First-principles data

3R-AgAlO2, (11-20) facet, 4.4 Å thick layer by HSE06@PBE → calculated band gap 2.8 eV; vs experiment: bulk AgAlO2 (3-layer polytype, R-3m): band gap = 3.2 eV (powder, diffuse reflectance)
GeSi3 (No. 51), (110) facet, 4.1 Å film with H-terminated surfaces by HSE06@PBE → calculated band gap 3.4 eV
pyrite-type CdS2 (Pa-3), (001) surface, 6.3 Å film by DFT (PBE) → calculated band gap 1.2 eV
antifluorite Li2S (Fm-3m), (110) surface, 4.0 Å film by DFT (PBE) → calculated band gap 3.4 eV
Al2As3Ga2Sb (No. 160), (11-20) facet, 4.2 Å thick layer by DFT (PBE) → calculated band gap 1.6 eV
Al2AsIn2P2Sb (No. 6) by HSE06@PBE → calculated band gap 1.0 eV
GeHfSi3Ti (No. 5), (100) facet, 8.6 Å thick layer by DFT (PBEsol) → calculated band gap 0.0 eV
CoO3Sn (No. 155) by rSCAN (remark: doubtful: the gap is so narrow that the bands may be crossed or inverted) → calculated band gap 0.1 eV
BiSbSe3 (No. 160) by HSE06 hybrid DFT (remark: doubtful: the step to a band edge, which was taken from another method's bands, may not hold here) → calculated band gap 0.2 eV
AsLiMg (No. 216), (110) facet, 11.0 Å thick layer by HSE06@PBE → calculated band gap 2.1 eV
cubic NaO3Ta by DFT (PBE) → calculated band gap 2.3 eV; vs experiment: NaO3Ta (orthorhombic, Pnma): band gap = 4.1 eV (direct)
PtS4Sn (No. 12) by DFT-LDA → calculated band gap 0.7 eV